First-principles data

formula; symmetry; system; method; remark; atomic volume [A^3/atom]; measured
Ga₂AlPTe₃; Cm; -; r²SCAN+SOC; -; 28.0; -
HfMo₂N; Cmmm; -; LDA; -; 14.0; -
Rb₂K₃AgO₂Te; Pmm2; under biaxial strain of +3% in the (100) plane; r²SCAN+D4; -; 32.7; -
SrWO4; R-3m; -; r2SCAN; -; 12.1; -
Ti₃Ta₃C₄N₂; P4mm; -; PET-OMAD-S (machine-learned potential); -; 10.3; -
Ca6TiS8; Fm-3m; -; r2SCAN; -; 23.7; -
LiAg₃TiSe₄; P-43m; -; TM; -; 24.4; -
CaPdAg4; F-43m; +0.5% biaxial strain in the (111) plane; r2SCAN; -; 19.3; -
CuHg₂TlTe₄; Cm; -; MACE-MPA-0 (machine-learned potential); -; 34.6; -
MgNi₂Al; P4/mmm; uniaxial strain ε = +0.75% along [110]; HSE12s; -; 12.7; -
Ag₂HgSnS₄; I-42m; uniaxial strain ε = -0.5% along [001]; HSE06; -; 24.9; -
ScPd₅P; P4/mmm; -; SevenNet-l3i5 (machine-learned potential); -; 15.8; -
SrNiSi₂; R3m; -; r2SCAN; -; 19.3; -
ordered Ba₀.₂Sr₀.₄Ca₀.₄O; C2/m; -; PBEsol; -; 16.2; -
Ba₂Ir₂RhAuB₄; C222; -; PBEsol; -; 17.2; -
ordered Sn₀.₅Si₂.₅C; Amm2; -; rSCAN; -; 15.8; -
Hf₂TiN₃; Immm; -; HISS; -; 10.8; -
Al₄N₂PAs; I-42m; -; r²SCAN+D3(BJ); -; 15.0; -
L12 Ni3Fe; Pm-3m; -; optB88-vdW; -; 11.0; volume 11.14 Å³/atom (diffraction)
ZrNbB₄; Immm; -; PBEsol; -; 9.6; -
ordered InAs₀.₂₅Sb₀.₇₅; R3m; -; MACE-MPA-0 (machine-learned potential); -; 34.5; -
Cu₂SnBr₆; R-3; external pressure of 4 GPa; HSE06+D3; -; 23.9; -
NbRuAl; P-6m2; -; PBEsol; -; 15.3; -
Ta5NbC4; P4/m; at 3 GPa; r2SCAN; -; 11.9; -
AsF₃; Cmcm; -; HSE06+D3; -; 14.4; -
ordered W₀.₅Mo₀.₅S₂; P-6m2; under biaxial strain of +4.5% in the (0001) plane; r²SCAN+rVV10; -; 19.4; -
CIN; R3m; external pressure of 3 GPa; LDA; -; 19.3; -
Te; P3₁21; -; PBEsol+D3; doubtful: it relaxed to a cell whose proportions differ from the given one's by over 8%; 31.0; volume 33.77 Å³/atom (diffraction)
Sn₄Ge₃Pb₃; R3m; -; HSE06; -; 33.2; -
SrLaYAg; P4mm; -; LDA; -; 29.9; -
V₃IrPt₂; C2/m; -; HSE06; -; 13.7; -
Li₂CS₃; P2₁/m; -; r²SCAN+D3(BJ); -; 19.2; -